DFT results

## Rb2SeCl6 [Fm-3m]
PET-OMAD-S (machine-learned potential) results
V/N: 27.5 Å^3/atom
measured: volume = 27.59 Å³/atom (diffraction)

## Mg2OS [Pmmn]
r2SCAN meta-GGA results
V/N: 13.9 Å^3/atom

## Ta2BeNb3 [R-3m]
mBEEF results
V/N: 16.4 Å^3/atom

## MgGa2Te3Se [P1]
DFT (PBEsol) results
V/N: 29.8 Å^3/atom

## Ba5In [P4/mmm], +2.4% biaxial strain in the (100) plane
r²SCAN+SOC results
V/N: 59.7 Å^3/atom

## BaNiSn3 [I4mm], -1% biaxial strain in the (001) plane
vdW-DF-cx results
V/N: 24.7 Å^3/atom

## LaGe2 [R-3m]
SCAN results
V/N: 25.2 Å^3/atom

## Ir2Cu3Al3 [P-62m]
optB88-vdW results
V/N: 14.2 Å^3/atom

## TiTeSe2S2 [P-1]
DFT-LDA results
V/N: 22.2 Å^3/atom

## TiIr3 [P63/mmc]
DFT (PBEsol) results
V/N: 14.1 Å^3/atom
measured: TiIr3 (Pm-3m): volume = 14.36 Å³/atom (diffraction)

## BaCa2Y [P4/mmm]
DFT (PBEsol) results
V/N: 41.0 Å^3/atom

## BaZnO2 [P3_121], -3.6% uniaxial strain along [0001]
rigid-ion Morse (force field) results
V/N: 16.8 Å^3/atom
measured: unstrained BaZnO2 (P3121): volume = 17.00 Å³/atom (diffraction)

## WRuCoIr [Pmmm]
HSE06 hybrid DFT results
V/N: 13.2 Å^3/atom

## ScPtPdIn [Imm2]
r2SCAN meta-GGA results
V/N: 17.4 Å^3/atom

## ordered MgS0.8Te0.2 [I-4m2], -2% biaxial strain in the (001) plane
DFT (PBEsol) results
V/N: 24.2 Å^3/atom

## ordered MgPbS1.5Se0.5 [R3m]
r2SCAN meta-GGA results
V/N: 29.0 Å^3/atom

## NbMoN [P4/nmm], -2% biaxial strain in the (001) plane
DFT-LDA results
V/N: 11.8 Å^3/atom

## ordered AlSb0.75As0.25 [R-3m], at 1.5 GPa
PET-MAD-S 1.6 (machine-learned potential) results
V/N: 21.7 Å^3/atom

## Ga3NP2 [C222]
r2SCAN meta-GGA results
V/N: 16.9 Å^3/atom

## KRb2P [Fm-3m]
PBEsol+D3 results
V/N: 32.3 Å^3/atom

## MgAl2O4 [Cmcm], +2.25% uniaxial strain along [100]
PET-OMAD-S (machine-learned potential) results
V/N: 8.7 Å^3/atom
measured: unstrained MgAl2O4 (Fd-3m): volume = 9.45 Å³/atom (diffraction)

## Ti4C2PS [P-6m2]
SevenNet-l3i5 (machine-learned potential) results
V/N: 12.5 Å^3/atom

## BaCu2Si2N [Fmmm]
DFT (PBEsol) results
V/N: 16.2 Å^3/atom

## Zr2MoAu [P4/mmm]
AM05 results
V/N: 18.6 Å^3/atom